Compound & Symmetry & Case & Method & Remark & Result & experimental value \\
\hline
Cs & P63/mmc & - & r²SCAN & - & mass density 1.782 g/cm3; ⟨d$_{NN}$⟩ 5.579 angstrom; cell length a 5.610 angstrom; lattice constant c 9.084 angstrom; smallest separation between any cesium atom and another atom 5.579 angstrom & Cs (bcc, Im-3m): density 1.873 g/cm³ (293.2 K) \\
cubic barium zirconate & - & - & GGA-PBE & - & mass density 6.063 g/cm3; ⟨d$_{NN}$⟩ 2.291 angstrom; cell length a 4.231 angstrom; mean bond length between the Zr site and its 6 nearest neighbours 2.116 angstrom & density 6.232 g/cm³ (perovskite type, X-ray cell volume), a = 4.19 Å \\
MgZn2O3 & P3m1 & P3m1 order with 33% unlike pairs & GGA-PBEsol & - & mass density 4.738 g/cm3; ⟨d$_{NN}$⟩ 1.973 angstrom; cell length a 3.256 angstrom; lattice constant c 15.50 angstrom & - \\
SiPb & Fm-3m & - & GGA-PBE & - & mass density 7.756 g/cm3; ⟨d$_{NN}$⟩ 2.931 angstrom; cell length a 5.863 angstrom; mean bond length between the Pb site and its 6 nearest neighbours 2.931 angstrom & - \\
NiAs-type aluminum arsenide & - & - & GGA-PBEsol & - & mass density 4.681 g/cm3; ⟨d$_{NN}$⟩ 2.625 angstrom; cell length a 3.744 angstrom; lattice constant c 5.955 angstrom; smallest separation between any aluminum atom and another atom 2.625 angstrom & AlAs (F-43m): density 3.73 g/cm³ (300 K) \\
TiAl3-type Pd$_{3}$Ta & - & - & GGA-PBEsol & - & mass density 13.91 g/cm3; ⟨d$_{NN}$⟩ 2.739 angstrom; cell length a 3.874 angstrom; lattice constant c 7.960 angstrom; mean bond length between the Ta site and its 12 nearest neighbours 2.764 angstrom & a = 3.88, c = 7.978 Å (diffraction) \\
epsilon-ZrH2 & I4/mmm & - & GGA-PBE & - & mass density 5.615 g/cm3; ⟨d$_{NN}$⟩ 2.083 angstrom; cell length a 3.534 angstrom; lattice constant c 4.415 angstrom; mean bond length between the Zr site and its 8 nearest neighbours 2.083 angstrom & density 5.6 g/cm³ (298 K), a = 3.519 Å (tetragonal, 298 K, body-centred tetragonal cell) \\
sodium peroxide (NaO) & P$\bar{6}$2m & - & GGA-PBEsol & - & mass density 2.629 g/cm3; ⟨d$_{NN}$⟩ 1.940 angstrom; cell length a 6.201 angstrom; lattice constant c 4.437 angstrom; mean bond length between the Na site and its 6 nearest neighbours 2.380 angstrom & density 2.6 g/cm³ (hexagonal), a = 6.22, c = 4.47 Å (hexagonal) \\
C15b Laves phase MgCu$_{4}$Sn & - & +1.5% uniaxial strain along [110] & GGA-PBE & - & mass density 7.358 g/cm3; ⟨d$_{NN}$⟩ 2.634 angstrom; shortest Cu nearest-neighbour distance 2.486 angstrom; maximum first-shell bond length around copper 2.558 angstrom; mean ε$_{trans}$ -0.390 % & - \\
titanium tungsten palladium silicide (Ti$_{2}$WPdSi$_{4}$) & Pm & - & GGA-PBEsol & - & mass density 7.194 g/cm3; ⟨d$_{NN}$⟩ 2.430 angstrom; cell length a 4.828 angstrom; unit-cell edge length b 3.617 angstrom; lattice constant c 6.586 angstrom; conventional unit-cell parameter β 90.94 deg & - \\
Mn-Pt-Ni compound MnPtNi$_{2}$ & Cmmm & - & GGA-PBEsol & not the ground state & mass density 12.41 g/cm3; ⟨d$_{NN}$⟩ 2.571 angstrom; cell length a 5.182 angstrom; unit-cell edge length b 7.086 angstrom; lattice constant c 2.679 angstrom; mean bond length between the Mn site and its 12 nearest neighbours 2.592 angstrom & - \\
scandium aluminum nitride (Sc$_{3}$Al$_{2}$N$_{5}$) & I4/mmm & - & GGA-PBEsol & - & mass density 4.211 g/cm3; ⟨d$_{NN}$⟩ 2.111 angstrom; cell length a 3.075 angstrom; lattice constant c 21.59 angstrom; mean bond length between the Al site and its 6 nearest neighbours 2.153 angstrom & - \\
tantalum niobium carbide (TaNbC$_{2}$) & C2/c & - & GGA-PBEsol & - & mass density 11.26 g/cm3; ⟨d$_{NN}$⟩ 2.218 angstrom; cell length a 10.89 angstrom; unit-cell edge length b 6.289 angstrom; lattice constant c 5.442 angstrom; conventional unit-cell parameter β 109.5 deg & - \\
Mo$_{2}$S$_{3}$Se & R3m & - & PBE+D3(BJ) & - & mass density 5.726 g/cm3; ⟨d$_{NN}$⟩ 2.421 angstrom; cell length a 3.183 angstrom; lattice constant c 36.39 angstrom; mean bond length between the Mo site and its 6 nearest neighbours 2.432 angstrom & - \\
TaMnRuAl & F-43m & -0.5% biaxial strain in the (001) plane & LDA & - & mass density 11.32 g/cm3; ⟨d$_{NN}$⟩ 2.588 angstrom; shortest Mn nearest-neighbour distance 2.588 angstrom; maximum first-shell bond length around manganese 2.588 angstrom; perpendicular strain ε$_{⊥}$ along the (001) normal 0.478 % & - \\
wurtzite indium antimonide & P6$_{3}$mc & started as wurtzite & r²SCAN & - & mass density 5.571 g/cm3; ⟨d$_{NN}$⟩ 2.838 angstrom; cell length a 4.625 angstrom; lattice constant c 7.614 angstrom; smallest separation between any indium atom and another atom 2.838 angstrom & InSb (F-43m): density 5.78 g/cm³ (300 K); InSb (P63mc): a = 4.571, c = 7.522 Å (nanostructure, X-ray diffraction) \\
strontium calcium zirconium oxide (SrCaZr$_{2}$O$_{6}$) & P4/mmm & - & GGA-PBE & - & mass density 4.731 g/cm3; ⟨d$_{NN}$⟩ 2.239 angstrom; cell length a 4.146 angstrom; lattice constant c 8.292 angstrom; mean bond length between the Zr site and its 6 nearest neighbours 2.073 angstrom & - \\
hafnium zirconium nickel boride (HfZrNi$_{6}$B) & P4mm & - & GGA-PBE & - & mass density 9.416 g/cm3; ⟨d$_{NN}$⟩ 2.307 angstrom; cell length a 3.617 angstrom; lattice constant c 8.527 angstrom; mean first-shell distance ⟨R⟩ for the Ni site 2.528 angstrom & - \\
potassium lutetium silver iodide (K$_{2}$LuAgI$_{6}$) & Fm$\bar{3}$m & - & GGA-PBEsol & - & mass density 4.631 g/cm3; ⟨d$_{NN}$⟩ 3.169 angstrom; cell length a 11.72 angstrom; mean bond length between the Ag site and its 6 nearest neighbours 2.936 angstrom & - \\
HfWN2 & Imm2 & - & GGA-PBE & - & mass density 14.69 g/cm3; ⟨d$_{NN}$⟩ 2.214 angstrom; cell length a 2.963 angstrom; unit-cell edge length b 11.73 angstrom; lattice constant c 5.079 angstrom; mean bond length between the W site and its 6 nearest neighbours 2.230 angstrom & - \\
Al$_{2}$SiO$_{5}$ & C2/c & - & GGA-PBE & - & mass density 3.829 g/cm3; ⟨d$_{NN}$⟩ 1.804 angstrom; cell length a 9.529 angstrom; unit-cell edge length b 4.735 angstrom; lattice constant c 6.722 angstrom; conventional unit-cell parameter β 112.1 deg & Al2SiO5 (andalusite, Pnnm): density 3.2 g/cm³ (approximate) \\
Janus SnSSe & P3m1 & - & PBE+D3(BJ) & - & mass density 5.315 g/cm3; ⟨d$_{NN}$⟩ 2.640 angstrom; cell length a 3.749 angstrom; lattice constant c 5.897 angstrom; mean bond length between the Sn site and its 6 nearest neighbours 2.654 angstrom & - \\
Lu-In-Sn compound Lu$_{2}$In$_{3}$Sn$_{3}$ & Pmm2 & - & GGA-PBE & - & mass density 8.690 g/cm3; ⟨d$_{NN}$⟩ 3.226 angstrom; cell length a 4.586 angstrom; unit-cell edge length b 6.600 angstrom; lattice constant c 6.632 angstrom; mean bond length between the Sn site and its 12 nearest neighbours 3.289 angstrom & - \\
cubic rubidium hexabromostannate & - & +1% biaxial strain in the (110) plane & GGA-PBE & - & mass density 3.789 g/cm3; ⟨d$_{NN}$⟩ 2.922 angstrom; shortest Br nearest-neighbour distance 2.651 angstrom; maximum first-shell bond length around bromine 2.656 angstrom; perpendicular strain ε$_{⊥}$ along the (110) normal -0.678 % & - \\